Simulation summary

With HISS, we obtain for L12 Pt$_3$Ga an average volume per atom of 14.7 A^3/atom. When Pt3Ga (P4/mbm) is measured, the volume is 14.76 Å³/atom (diffraction).